DFT results

monoclinic C$_{6}$H$_{4}$S$_{4}$ (space group P2$_{1}$/c), P = 4.5 GPa by rVV10 -> volume 11.5 Å³ per atom; vs experiment: C6H4S4 (P21/c) at ambient pressure: volume 13.96 Å³/atom (150 K, diffraction)
SrLaInO4 (space group I4mm) by MACE-MPA-0 (machine-learned potential) -> volume 15.6 Å³ per atom
Al4SiC4 (space group P63mc), -2% biaxial strain in the (0001) plane by PBEsol -> volume 10.9 Å³ per atom; vs experiment: unstrained Al4SiC4 (P63mc): volume 11.20 Å³/atom (298 K, diffraction)
Lu3AlO6 (space group Cmc21) by MACE-MPA-0 (machine-learned potential) -> volume 12.4 Å³ per atom